Simulation summary

With DFT (PBE), we obtain for hexagonal NbN (niobium(III) nitride) in P63mc a volume per atom of 13.2 A^3/atom. In experiments on NbN (Fm-3m), the volume is 10.47 Å³/atom (diffraction).
With DFT (PBE), we obtain for tetragonal ErRuNiSi2 in I-4m2 a volume per atom of 15.8 A^3/atom.
Calculations on orthorhombic ordered Zr0.25Ti0.75Si in Pmm2 with DFT (PBE) yield a volume per atom of 15.8 A^3/atom.
Calculations on monoclinic Ta2O5 (tantalum(V) oxide) in C2/m (-1.5% equibiaxial strain in (001)) with optB88-vdW yield a volume per atom of 13.2 A^3/atom. In experiments on unstrained Ta2O5 (Pmmm), the volume is 12.73 Å³/atom (diffraction).